First-principles data

* Rh2FeSn in I4/mmm: vdW-DF3-opt2 net magnetization 1.0 μ_B/atom; vs expt.: saturation moment per atom 0.925 μB
* Au2Hf in I4/mmm: revPBE net magnetization 0.0 μ_B/atom
* B2 HfRu in Pm-3m: DFT (PBE) net magnetization 0.0 μ_B/atom
* Nb3Br8 (triniobium octabromide) in R-3m: DFT (PBE) (remark: in its own antiferromagnetic order) net magnetization 0.0 μ_B/atom
* Fe2Ge3 in P-4c2: revPBE net magnetization 0.0 μ_B/atom
* columbite manganese niobate: DFT (r2SCAN) (remark: in its own antiferromagnetic order) net magnetization 0.0 μ_B/atom
* C15 Cr2Zr in Fd-3m: r2SCAN+D4 (remark: in its own antiferromagnetic order) net magnetization 0.0 μ_B/atom
* InMnCu2 in Fm-3m: DFT (r2SCAN) net magnetization 1.0 μ_B/atom; vs expt.: saturation moment per atom 0.988 μB (L2_1)